Crystal & Symmetry & System & Method & Remark & Result & expt. \\
\hline
HfV3Mo2Ge4 & Amm2 & - & PBEsol & - & density of states within about 0.2 eV of the Fermi level 0.836 states/eV per atom & - \\
post-perovskite magnesium metagermanate & - & pressure: 2 GPa & PET-OMAD-S (machine-learned potential) & - & volume 9.1 Å³/atom & MgGeO3 (C2/c) at ambient pressure: volume = 10.88 Å³/atom (293 K, diffraction) \\
Co$_2$GaMn & P4/mmm & P4/mmm configuration 2 prior to optimization & r²SCAN & - & bulk modulus 179 GPa & - \\
BrCl$_7$In$_2$O$_2$Ta$_2$ & P1 & - & r2SCAN+rVV10 & - & density 4.709 g/cm³; mean distance to the nearest neighbour 2.360 Å; lattice constant a 6.457 Å; lattice constant b 7.740 Å; lattice constant c 8.229 Å; mean distance from the In site to its first shell of neighbours 3.299 Å & - \\
iron palladium & Pm$\bar{3}$m & - & MACE-MPA-0 (machine-learned potential) & not the ground state; without LO-TO splitting & top optical phonon 178 cm-1 & - \\
C$_{14}$H$_8$S$_6$ & P2$_1$/c & pressure: 3 GPa & r2SCAN+D4 & - & volume 11.2 Å³/atom & C14H8S6 (P21/c) at ambient pressure: volume = 13.42 Å³/atom (298 K, diffraction) \\
Fe$_3$Pt$_2$ & P$\bar{3}$m1 & fixed Fe$_3$Ni$_2$ cell & LDA & - & density of states within about 0.2 eV of the Fermi level 1.270 states/eV per atom; spin polarisation near the Fermi level -44.68 %; largest spin moment on one atom 2.485 μB & - \\
SSeSn & Pmn2$_1$ & - & r2SCAN+D3(BJ) & - & energy of formation -0.51 eV/atom & - \\
BiSnTe$_3$ & P2$_1$/m & - & rev-vdW-DF2 & - & volume 34.5 Å³/atom & - \\
MoO$_4$Pb$_2$ & I4/mmm & - & PBEsol & - & volume 14.1 Å³/atom & - \\
Pb$_3$Se$_5$Sn$_2$ & I4/mmm & +0.5% equibiaxial strain in (001) & r²SCAN & - & lattice constant a 4.349 Å; lattice constant c 30.57 Å; density 7.203 g/cm³; mean distance to the nearest neighbour 3.022 Å; shortest distance from Se to its first shell of neighbours 2.992 Å; longest distance from Se to its first shell of neighbours 3.142 Å & - \\
CdHg3STe3 & Pmm2 & - & Stillinger-Weber (force field) & - & bulk modulus 46 GPa & - \\